stannite SnCoCu2S4 by DFT (LDA) (remark: doubtful) → volume 18.1 Å³/atom [experiment: volume 19.63 Å³/atom (diffraction)]
B2 ZnY, under biaxial strain of -1% in the (111) plane by DFT-r2SCAN → volume 22.3 Å³/atom [experiment: unstrained ZnY (Pm-3m): volume 22.90 Å³/atom (diffraction)]
Cu2CsI3 (Cmcm) by DFT-r2SCAN → volume 36.5 Å³/atom [experiment: volume 34.94 Å³/atom (diffraction)]
V3TiO8 (P2/m), at 15 GPa by PET-OMat-S (machine-learned potential) → volume 9.8 Å³/atom
ordered Zr0.25Hf0.75Si (Pmmm) by PET-MAD-S 1.6 (machine-learned potential) → volume 17.8 Å³/atom
ordered In0.75Al0.25N (Cm) by PET-OMat-S (machine-learned potential) → volume 14.6 Å³/atom
CsCl-type PdCa (Pm-3m) by DFT-PBEsol → volume 20.9 Å³/atom
ordered InSb0.25P0.75 (P-43m) by GFN1-xTB (tight binding) → volume 28.2 Å³/atom
InCuSiO4 (I212121), at 3 GPa by DFT-r2SCAN → volume 11.5 Å³/atom
VGeO4 (Cmmm) by PET-OMat-S (machine-learned potential) → volume 10.0 Å³/atom
Ga2BaAs2 (P21/c), at 4.5 GPa by DFT-PBEsol → volume 23.1 Å³/atom [experiment: Ga2BaAs2 (P21/c) at ambient pressure: volume 25.62 Å³/atom (200 K, diffraction)]
rock-salt AlP (Fm-3m) by DFT-r2SCAN → volume 16.1 Å³/atom
VN (P63mc) by TPSS → volume 10.7 Å³/atom [experiment: VN (Fm-3m): volume 8.82 Å³/atom (293 K, diffraction)]
Ga6SeS5 (Cm), +1% biaxial strain in the (100) plane by SevenNet-l3i5+D3(BJ) (machine-learned potential) → volume 22.2 Å³/atom
ordered W0.75Mo0.25Si2 (C2/m), -0.75% uniaxial strain parallel to [100] by PET-MAD-S 1.6 (machine-learned potential) → volume 13.3 Å³/atom
ordered Ga0.5Al0.5N (P3m1) by DFT-PBEsol → volume 10.9 Å³/atom
AuInO (Cmme) by MACE-MPA-0 (machine-learned potential) → volume 21.6 Å³/atom
Li2TaNbO6 (R3) by DFT-PBE → volume 10.8 Å³/atom
Zr3CN (R3c) by LAK → volume 15.4 Å³/atom
NbTa3O8 (Immm) by PET-OMat-S (machine-learned potential) → volume 12.1 Å³/atom
LuAlMgO4 (I4mm) by DFT-PBEsol → volume 10.6 Å³/atom
ordered Sn0.625Si0.375 (P1), under biaxial strain of -2.4% in the (001) plane by DFT (LDA) → volume 24.2 Å³/atom
HgS (P63/mmc) by DFT (LDA) → volume 20.3 Å³/atom [experiment: HgS (F-43m): volume 25.05 Å³/atom (diffraction)]
RuTiPb2O6 (P4/mmm) by MACE-MPA-0 (machine-learned potential) → volume 12.7 Å³/atom
Ge5HfN8 (R-3m) by SevenNet-l3i5+D3(BJ) (machine-learned potential) → volume 10.6 Å³/atom
GaAl3In4S12 (R3) by r2SCAN+D3(BJ) → volume 19.4 Å³/atom
WS3 (P4/nmm), at 3 GPa by rev-vdW-DF2 → volume 26.2 Å³/atom
WVZrC2 (R3m), under biaxial strain of -1.2% in the (0001) plane by DFT-PBEsol → volume 11.8 Å³/atom
Ta2CN (P3m1) by DFT-PBE → volume 13.6 Å³/atom
GeSi2N4 (Pm) by PET-OMAD-S (machine-learned potential) → volume 11.1 Å³/atom
Al2GaAsSb2 (Pm) by DFT-PBE → volume 27.9 Å³/atom
K2CO3 (P63/mmc) by DFT-PBEsol → volume 16.3 Å³/atom [experiment: K2CO3 (P21/c): volume 15.71 Å³/atom (diffraction)]